How well do first-principles methods describe C7H8AuBrN2 (P-1)?

### Volume
| source | value | notes |
|---|---|---|
| r2SCAN+rVV10 | 11.12 Å³/atom | calculated |
| experiment | 11.68 Å³/atom | 100 K, diffraction |